DFT results

C6H4Br5Mo2S4 in R-3 was studied in r²SCAN+rVV10, where its volume equals 19.1 Å³ per atom. In experiments on it, the volume is 19.10 Å³/atom (100 K, diffraction). Within r2SCAN meta-GGA, kotulskite (PdTe) in P63/mmc is found to have a lowest plasmon of 13.23 eV and a width of hyperbolic range of 0.00 eV. Within r2SCAN meta-GGA, Cu on In's site in amorphous InGaZnO4 (mean over sites, Fermi level at the valence band's top, against fcc Cu and tetragonal In) (remark: the same calculation in HSE06 failed its lab check; a learned potential made the glass) is found to have a formation energy (charge 0) of 3.30 eV, a formation energy (charge -1) of 4.12 eV and a formation energy (charge -2) of 6.65 eV. Within HSE06 + spin-orbit coupling, electrons in Bi4Te3Se3 in R3m is found to have a highest power factor over relaxation time (with a coefficient of at least 100 microvolt per K, 600 K) of 4.7 ×10¹⁰ W/(m K² s) and a highest power factor over relaxation time (with a coefficient of at least 100 microvolt per K, 900 K) of 11 ×10¹⁰ W/(m K² s). Within r²SCAN + spin-orbit coupling, Ni2Pt3Cu3 in Immm, no. 71 is found to have an orbital moments (spins along b, Ni) of 0.025 μB and an orbital moments (spins along a, Ni) of 0.019 μB. Sr2CaMg in Imm2, no. 44 was studied in r2SCAN meta-GGA, where its states at Fermi level equals 1.11 per eV per atom and its unenhanced Sommerfeld coefficient equals 10.48 mJ/(mol K²). Interstitial gallium in ordered Ga1.75Al0.25O3 in P-1, no. 2 (in the growth that favours it most) was studied in r²SCAN with HSE06 band edges, where its formation energy with Fermi level in mid gap equals 0.85 eV. A substitutional tin impurity at the tellurium site in Te2SO7 in Pmn21, no. 31 (in the growth that favours it most) was studied in r²SCAN+rVV10 with HSE06 band edges (remark: further charges may be stable; The perfect crystal gains by a distortion that a defect or a carrier set off in another calculation, so it is probably unstable at 0 K, and these numbers are for the undistorted form), where its formation energy with Fermi level at valence band top (charge 0) equals 0.49 eV. Within r2SCAN meta-GGA, Gd2Ir2Cu in Immm, no. 71 is found to have a field gradient Vzz (Ir) of -34.3 ×10²¹ V/m² and a field gradient's asymmetry (Ir) of 0.85. ZrS3 in Cmcm, no. 63 was studied in r²SCAN + spin-orbit coupling (remark: The undoped crystal's own electrons and holes change the coefficient by 10 μV/K or more up to 10¹⁸ per cm³ at 900 K, and the second set's often at heavier doping and lower temperature too. Those values hang on the gap, and on giving electrons and holes the same relaxation time. r2SCAN usually makes a gap too narrow. HSE06 gives these bands a gap of 1.82 eV), where its undoped conductivity over relaxation time (a, 600 K) equals 2.1e-05 ×10¹⁸ per Ω m s, its undoped conductivity over relaxation time (b, 600 K) equals 4.5e-06 ×10¹⁸ per Ω m s and its undoped conductivity over relaxation time (c, 600 K) equals 7.5e-05 ×10¹⁸ per Ω m s. ScTi2ZnN in P4/mmm, no. 123 was studied in r2SCAN meta-GGA, where its elastic constant (C66) equals 86.5 GPa. ZrSe2 on PdSe2 was studied in r²SCAN+rVV10, where its interface dipole equals 0.052 eV. Cu3TiO4 in C2/m, no. 12 was studied in r²SCAN+U, where its calculated least direct gap equals 0.85 eV. Within r2SCAN meta-GGA, MoMnSb in F-43m (remark: The state that began with all its spins parallel has lost its moments, and lies 5.6 meV per spin above this order in r2SCAN, which is far less than parallel spins do in the model. So its spins don't follow the model, and none of these values can be relied on) is found to have a slowest magnon speed of 18 km/s. MgCr2S4 in P-3m1, no. 164 was studied in r²SCAN + spin-orbit coupling, where its orbital moments (spins along c, Cr) equals -0.016 μB and its orbital moments (spins along a, Cr) equals -0.014 μB. Within r²SCAN + spin-orbit coupling, electrons in the conduction band of Ca2GaGeP in P21/m, no. 11 (remark: The undoped crystal's own electrons and holes change the coefficient by 10 μV/K or more up to 10¹⁹ per cm³ at 300 K, up to 10²⁰ at 600 K and up to 10²⁰ at 900 K, and the second set's often at heavier doping and lower temperature too. Those values, of which some even have their sign reversed, hang on the gap, and on giving electrons and holes the same relaxation time. r2SCAN usually makes a gap too narrow. HSE06 gives these bands a gap of 0.34 eV) is found to have a Seebeck coefficient at 300 K (doping 1e+18 per cm³) of 14 μV/K.